r²SCAN run on PdAg2Zn3 (space group Cmmm, no. 65) finished: interband ε2 (0.5 eV) = 30, interband ε2 (0.75 eV) = 7.8, interband ε2 (1 eV) = 4.1, interband ε2 (1.25 eV) = 2.7, interband ε2 (1.5 eV) = 1.9, interband ε2 (2 eV) = 0.96
r²SCAN run on La5CoAg (space group C2/c, no. 15) finished: field gradient Vzz (Co) = 13.4 ×10²¹ V/m², field gradient's asymmetry (Co) = 0.05, quadrupole coupling size (Co) = 136 MHz, highest NQR line (Co) = 29.2 MHz, field gradient Vzz (Ag) = -4.13 ×10²¹ V/m², field gradient's asymmetry (Ag) = 0.35
r²SCAN run on Cs3Cd4F12 (space group Im-3m) finished: formation energy = -2.53 eV per atom
r2SCAN+rVV10 run on Ca3Pd4Bi8 (space group Pbam, no. 55) finished: volume = 25.7 Å³ per atom; vs experiment: volume = 25.50 Å³/atom (diffraction)
r²SCAN run on Sc2MnFeGe2C (space group Cm, no. 8) finished: largest spin moment within a sphere = 2.23 μB
r²SCAN run on HfZrO (space group P2_1/c, no. 14) finished: quadrupole coupling size (Zr) = 14.3 MHz, highest NQR line (Zr) = 4.02 MHz, field gradient Vzz (O) = -1.11 ×10²¹ V/m², field gradient's asymmetry (O) = 0.72, quadrupole coupling size (O) = 0.684 MHz, highest NQR line (O) = 0.190 MHz
r2SCAN shifted to the HSE06 gap run on ZnPu2F8 (space group C2/m) finished: refractive index at 589 nm (nearly perpendicular to the ab plane) = 1.56, refractive index at 589 nm (along b) = 1.58, refractive index at 589 nm (at 5° from a) = 1.60
r2SCAN+U run on SrLa2Co3O9 (space group C2/c, no. 15) finished: plasma frequency = 0.54 eV, rms Fermi velocity = 1.91 ×10⁵ m/s, resistivity times mean free path = 351 ×10⁻¹⁶ Ω m², lowest plasma frequency = 0.45 eV, highest plasma frequency = 0.61 eV, resistivity times mean free path along best axis = 274 ×10⁻¹⁶ Ω m²
r²SCAN run on Li2NpCl6 (space group P42/mnm) finished: electron effective mass = 15.00 electron masses
r²SCAN run on ScHf2Co3 (space group P4/mmm, no. 123) finished: magnetic moment = 0.36 μB per atom
r²SCAN run on Zr3Al (space group Pmmn, no. 59) finished: states at the Fermi level per eV per atom of its element (Zr 4d) = 0.84, states at the Fermi level per eV per atom of its element (Al 3p) = 0.31
HSE06 run on La3RhPdPtSn3 (space group P-6, no. 174) finished: calculated band gap = 0.00 eV